Bi$_2$In$_3$Ba [C2/m, no. 12], (110) slab, thickness t = 5.3 Å by PBEsol => calculated band gap E$_g$ 0.00 eV
AlCsSe$_2$ [Ama2, no. 40], (110) slab, thickness t = 13.8 Å by HSE06 => calculated band gap E$_g$ 3.27 eV
Ta3Ni2 [I4/mmm], (110) surface, 8.9 Å film by OFR2 => calculated band gap E$_g$ 0.00 eV
ordered TaW$_{4.5}$Mo$_{0.5}$, (10$\bar{1}$0) slab, thickness ≈ 8 Å, indexed as {211} in the underlying cubic cell, Co substituted for the outermost W by PBEsol => calculated band gap E$_g$ 0.00 eV
Ta$_4$Hf$_2$Si$_3$Ge [Amm2, no. 38] by MS2 => calculated band gap E$_g$ 0.00 eV
Sn$_2$In$_2$Ag$_5$ [P$\bar{1}$, no. 2] by HISS => calculated band gap E$_g$ 0.00 eV
Al$_4$CuNi$_2$Pt [P4mm, no. 99], (110) slab, thickness t = 10.3 Å by SG4 => calculated band gap E$_g$ 0.00 eV
RuRhZnSn [F-43m], (110) surface, 8.7 Å film by HSE06 => calculated band gap E$_g$ 0.00 eV
SrAu2ZnSn [I-4m2], (100) surface, 8.8 Å film by HISS => calculated band gap E$_g$ 0.00 eV
BiYO$_4$ [P2/c, no. 13], (001) slab, thickness t = 10.9 Å by HSE06 => calculated band gap E$_g$ 2.70 eV
Mg$_2$CaS$_3$ [Immm, no. 71], (010) slab, thickness t = 5.4 Å by HISS => calculated band gap E$_g$ 4.65 eV
Rh$_3$Mn$_2$Ge, (010) slab, slab thickness of about 13 Å, indexed in the ordered cell, Mn atoms nearest the surface replaced with Fe by HSE06 => calculated band gap E$_g$ 0.00 eV
ordered Hf$_{0.5}$Zr$_{0.5}$Zn$_2$ [Immm, no. 71], (100) slab, thickness t = 6.4 Å by HISS => calculated band gap E$_g$ 0.00 eV
Ta$_2$Se$_3$ [P2$_1$/m, no. 11] by HSE06 => calculated band gap E$_g$ 0.00 eV
PdIr$_4$Sc$_5$ [P4/mmm, no. 123], (110) slab, thickness t = 4.5 Å by HSE06 => calculated band gap E$_g$ 0.00 eV
layered perovskite VSr$_2$O$_4$, (100) slab, thickness t = 9.4 Å by HSE12s => calculated band gap E$_g$ 0.00 eV; vs experimental value: VSr2O4 (I4/mmm): band gap 0.2 eV (film, optical conductivity)
ThSe$_2$Cl$_2$ [C2/m, no. 12], nanosheet, 1-layer by HSE12 => calculated band gap E$_g$ 3.27 eV
Hf2PdAu3 [P4mm], (110) surface, 7.4 Å film by HISS => calculated band gap E$_g$ 0.00 eV
Al$_2$NiTi [Cmcm, no. 63], (001) slab, thickness t = 6.2 Å by HSE06 => calculated band gap E$_g$ 0.00 eV
TiRhCoZn [F-43m], (110) surface, 4.2 Å film by HISS => calculated band gap E$_g$ 0.00 eV
AgPt$_6$Ir [P4/mmm, no. 123] by PBEsol => calculated band gap E$_g$ 0.00 eV
CuLi$_2$SbS$_4$ [Pc, no. 7] by HSE06 => calculated band gap E$_g$ 2.07 eV
Ag$_5$Pt$_7$ [P2/m, no. 10] by r2SCAN => calculated band gap E$_g$ 0.00 eV
RuIr$_5$Ta$_2$Si$_4$ [I4/mmm, no. 139] by HISS => calculated band gap E$_g$ 0.00 eV